DFT results

According to r2SCAN+U, Fe7O16Si4 in P21/c has a largest atomic moment of 3.99 μB, a magnetisation of 0.00 T and a lead of parallel spins over the best other order of -37 meV per magnetic atom.
At the r2SCAN+rVV10 level, Ba2CdSb2 in Cmc21 shows a computed band gap of 0.80 eV.
According to r2SCAN, CsCl-type CaCd has a formation energy of -0.38 eV per atom.
According to HSE06, Au5Cu3 in P4/mmm has a computed band gap of 0.00 eV.
According to HSE06+D3, Mg4O5Zn in C2/m has a formation energy of -2.66 eV per atom.
At the HSE06 level, β-B4HgO7 shows a volume of 8.2 Å³ per atom.
According to an estimate of Ce³⁺'s light (PBEsol ΔSCF and a learned potential's force constants), BaKPS4 in Pnma has an estimated Stokes shift of Ce³⁺ of 0.41 eV and an estimated width of each of Ce³⁺'s two emission bands at 300 K of 252 meV.
At the HSE06 level, Cd3BeS4 in P-43m shows a computed band gap of 2.80 eV.
At the r2SCAN+rVV10 level, SiSn2Ti4V in I4/mcm shows a largest atomic moment of 1.39 μB, a magnetisation of 0.00 T, a size of the spin polarisation at Fermi level of 0.00 % and a lead of parallel spins over the best other order of -95 meV per magnetic atom.
At the r2SCAN level, K2NiF4-type Ba2O4Ru in I4/mmm shows a shear modulus of 58 GPa and a Young's modulus of 149 GPa.
At the r2SCAN level, Fe8Mn in I4/mmm shows a volume of 11.9 Å³ per atom.
According to r2SCAN0, CaF48Sn8Sr7 in Fm-3m has a volume of 20.4 Å³ per atom.
According to r2SCAN+rVV10, A15 AuNb3 has a shear modulus of 71 GPa and a Young's modulus of 190 GPa.
At the r2SCAN level, Hg3Mg8MoS12 (0 1 0) in P1 (same facet, different termination) (remark: may be polar) shows a surface energy of 0.53 J/m².
At the r2SCAN level, O2TeU2 in I4/mmm shows a formation energy of -2.69 eV per atom.
At the r2SCAN level, double perovskite Ba2LiO6Re shows a volume of 13.4 Å³ per atom.
According to r2SCAN, tetragonal NaTaO3 in P4/mbm has a bulk modulus of 155 GPa.
At the r2SCAN level, AlB8Rh18Zn10 in P4/mbm shows a mean linear thermal expansion at 300 K in the full quasi-harmonic approximation by r2SCAN of 10.3 10⁻⁶/K and a share of the positive part of the expansion at 300 K that modes with a negative Grüneisen parameter cancel, by r2SCAN of 0.00 %.
At the r2SCAN level, As2Sc3Te in I4/mmm shows a formation energy of -1.49 eV per atom.
According to r2SCAN, B3O5Rb in P212121 has a density of 2.86 g/cm³, an energy above competing phases of 1 meV/atom and a cohesive energy of 6.30 eV/atom.
At the r2SCAN+rVV10 level, B4BeHf in Cmmm shows a net magnetic moment of 0.00 μB per atom.
According to r2SCAN, Cu2MgSnSe4 in Pmn21 has a bulk modulus of 59 GPa.
At the r2SCAN level, PtSiU in C2/m (face: (0 0 1)) shows a surface energy of the lowest termination of (001) of 1.34 J/m² and a work function of the lowest termination of (001) of 2.92 eV.
At the r2SCAN level, InMoTi2 in P4/mmm shows a surface energy of the lowest termination of the easiest face of 1.20 J/m² and a work function of the lowest termination of the easiest face of 3.96 eV.